PtAlO4 (platinum aluminum oxide) in I4_1md, #109, substitutional N impurity at the O site (next to 2 Al and 1 Pt), 1 in 16 by N12 → density of states within about 0.4 eV of the Fermi level 0.438 states/eV per atom
CuAl11 intermetallic in C2/m, #12, (100)-oriented surface, 7.2 Å film by SevenNet-l3i5 (machine-learned potential) → surface energy 0.62 J/m²
Cl2H4O2Sr in C2/c, #15 by r2SCAN+D3(BJ) → lattice constant a 11.68 Å, lattice constant b 6.368 Å, lattice constant c 6.633 Å
normal spinel nickel aluminum oxide, substitutional As impurity at the Al site, 6.25% As by HISS → net spin moment of the cell 16 μB, largest spin moment on one atom 1.748 μB
MnFe6Ga6 intermetallic in Immm, #71, neutral Ga vacancy (6-fold site), 26-atom cell, from the pure elements by PBEsol → formation energy 2.34 eV
Ti6VRh5 intermetallic in Cmmm, #65 by PBEsol+DMFT → calculated band gap 0.00 eV
Al2As4In3Sb in C2, #5, substitutional Mg impurity at the Al site (next to 4 As), 1 in 6 by PBEsol → substitution energy 0.29 eV
scandium vanadate (ScVO4) in C2/c, #15 by HSE06 → calculated widest gap near the Fermi level 3.916 eV, calculated gap between filled and empty levels 3.916 eV [experimental value: ScVO4 (I41/amd): optical gap = 3.49 eV (77 K, lowest band of the luminescence excitation spectrum)]
ordered Nb3Se0.5S1.5 in Amm2, #38 by MS-B86bl → density of states within about 0.4 eV of the Fermi level 0.524 states/eV per atom
Ba2H2S in P-3m1, #164, substitutional Se impurity at the S site, 1 in 6 by LDA (remark: doubtful: it includes the strain energy of another functional's geometry) → substitution energy 0.37 eV
Nb10Ge7 in P-31m, (10-10) surface, 13.4 Å film by HSE06 → calculated band gap 0.00 eV
AlB2-type HfB2 in P6/mmm by rev-vdW-DF2 → density of states within about 0.4 eV of the Fermi level 0.097 states/eV per atom
PdZn5 intermetallic in Amm2, #38, (010)-oriented surface, 4.2 Å film by HSE06 (remark: doubtful) → density of states within about 0.2 eV of the Fermi level 0.331 states/eV per atom
AsTe2 in C2/m, #12, substitutional Cl impurity at the Te site (3-fold site), 1 in 24 by rSCAN (remark: doubtful: it includes the strain energy of another functional's geometry) → substitution energy -1.15 eV
MnCoGa2 in P4/mmm, Ir substituting for Co, 1 in 8 by rVV10 (remark: doubtful: it includes the strain energy of another functional's geometry) → substitution energy 0.03 eV
Ni6Zn2Ge (nickel zinc germanide), (10-10)-oriented film, about 12 Å thick (on the ordered crystal's own axes), with Au for the outermost Ni by PBEsol → calculated band gap 0.00 eV